Cs2GaH3P4O14 (P21/c): calculated and measured properties

### Volume
| source | value | notes |
|---|---|---|
| r2SCAN | 14.15 Å³/atom | calculated |
| expt. | 14.11 Å³/atom | diffraction |